When Cr1 Hf1 N3 Ti1 (space group No. 156) (-1% (0001) biaxial strain) is calculated with SevenNet-0 (machine-learned potential), the strain-induced change in total energy is 2.445 meV/atom and the average of the two in-plane principal stresses (tension taken as positive) is -3.803 GPa.
When ordered Sn0.25Ge0.75O2 (space group No. 71) is calculated with DFT (PBEsol), the me* is 0.21 m_0.
When ordered InP0.5As0.5 (space group No. 156) (+1% (0001) biaxial strain) is calculated with GFN1-xTB (tight binding), the strain-induced change in total energy is 1.688 meV/atom and the average of the two in-plane principal stresses (tension taken as positive) is 0.965 GPa.
We ran DFT (PBE) on Si4 Ta1 V1 (space group No. 3) and found that its mean atomic volume is 13.8 A^3/atom.
We ran r2SCAN+rVV10 on S2 Se1 Te1 V2 (space group No. 156) and found that its magnetic moment is 0.40 μB/atom.
We ran PBE0@PBE on α-zinc phosphide (space group No. 137) and found that its calculated band gap is 1.68 eV. Experimentally, Zn3P2 (P42/nmc) has a band gap of 1.5 eV (300 K, direct).
When Gd1 Pt1 Sn2 (space group No. 123) is calculated with WC, the average DOS within approximately ±0.2 eV of the Fermi level is 0.611 states/eV per atom, the spin polarization near the Fermi level is -17.62 % and the maximum site-projected spin moment is 6.937 Bohr magnetons.
When Sc5Co4Si6 (space group Immm) is calculated with DFT (PBE), the mean atomic volume is 15.3 A^3/atom.
When rutile titanium dioxide (space group No. 136) (+0.75% (001) biaxial strain) is calculated with GFN1-xTB (tight binding), the mean atomic volume is 9.4 A^3/atom. Measurements on unstrained TiO2 (P42/mnm) find a volume of 10.39 Å³/atom (300 K, diffraction).
We ran DFT (PBEsol) on Al1 Be2 Ga1 Ir4 (space group No. 166) (+1.6% (0001) biaxial strain) and found that its average DOS within approximately ±0.2 eV of the Fermi level is 0.272 states/eV per atom, its strain-induced change in total energy is 8.199 meV/atom and its average of the two in-plane principal stresses (tension taken as positive) is 6.767 GPa.
We ran DFT (PBEsol) on B1 magnesium selenide and found that its calculated direct band gap is 2.511 eV. Experimentally, MgSe (zincblende, F-43m) has a band gap of 4.0 eV.
We ran DFT (PBE) on famatinite-type Cu3AsSe4 (uniaxial strain ε = +3% along [100]) and found that its mean atomic volume is 22.4 A^3/atom.
We ran optB88-vdW on Ag1 Ba1 Bi1 (space group No. 194) (remark: without LO-TO splitting) and found that its ω_max(Γ) is 119 1/cm.
When Fe1 La2 S6 V1 (space group No. 225) is calculated with SevenNet-0 (machine-learned potential), the enthalpy of formation is -1.28 eV atom⁻¹.
When O6 Pb2 Sn1 Zr1 (space group No. 25) (+1.5% axial strain along [100] at fixed cross-section) is calculated with HSE06@PBE, the calculated direct band gap is 3.881 eV.
We ran DFT (PBE) on B2 RuTi (space group Pm-3m) and found that its average DOS within approximately ±0.2 eV of the Fermi level is 0.257 states/eV per atom and its mean Fermi velocity ⟨vF⟩ is 7.056 10⁵ m/s.